r2SCAN+U gives LiMnO2 (space group P-421m) a largest atom-resolved magnetic moment of 3.32 Bohr magnetons, a μ0M of 0.00 T and a lowest energy among non-FM spin configurations, referenced to FM of -46 meV per magnetic atom. In experiments on LiMnO2 (Pmmn), the ordered moment is 3.69 μB (for Mn, at 11 K, by neutron diffraction, on a powder).
r2SCAN gives NbB2 (space group R-3m) a volume of 9.9 Å^3/atom.
r2SCAN+U predicts that Pb2MnF6 (space group Cmce) has a ρ of 7.58 g cm⁻³ and an energy relative to the most stable decomposition products of 18 meV atom⁻¹. When Pb2MnF6 (tetragonal, P42/nbc) is measured, the density is 7.19 g/cm³ (powder, X-ray density).
r2SCAN+U+rVV10 predicts that YAcNi2O5 (space group P4/mmm) has a net magnetic moment μ of 0.00 μB per atom.